Calculated properties

At the PET-OMAD-S (machine-learned potential) level, tetragonal SrCuSeF [#129] (-1% uniaxial strain along [110]) shows a V/N of 17.5 Å3/atom. When unstrained SrCuSeF (P4/nmm) is measured, the volume is 18.25 Å³/atom (diffraction).

At the PET-OMat-S (machine-learned potential) level, trigonal TiNbGaC [#164] shows a V/N of 14.3 Å3/atom.

At the N12 level, monoclinic Mo2H [#12] shows a V/N of 11.1 Å3/atom.

According to r²SCAN+SOC, tetragonal Hf2PdAu3 [#99] has a V/N of 17.8 Å3/atom.

According to HISS+SOC, orthorhombic SrCaPt2Mg [#44] has a V/N of 23.4 Å3/atom.

According to DFT (r2SCAN), rhombohedral Rb2K2CdBi2 [#166] has a V/N of 49.4 Å3/atom.

According to PET-MAD-S 1.6 (machine-learned potential), trigonal SrZn2F6 [#162] (-2% uniaxial strain along [1-100]) has a V/N of 14.1 Å3/atom.

According to DFT-PBEsol, monoclinic Ta2W2Mo [#12] has a V/N of 16.3 Å3/atom.

At the DFT (r2SCAN) level, tetragonal BeCdO2 [#122] (-2% uniaxial strain along [100]) shows a V/N of 10.4 Å3/atom.

At the hybrid DFT (HSE06) level, hexagonal CaAuSi [#187] shows a V/N of 21.4 Å3/atom.

According to vdW-DF3-opt2, orthorhombic TaMo5 [#65] has a V/N of 15.8 Å3/atom.

At the DFT (r2SCAN) level, rhombohedral Hg3BeSe2Te2 [#160] shows a V/N of 29.4 Å3/atom.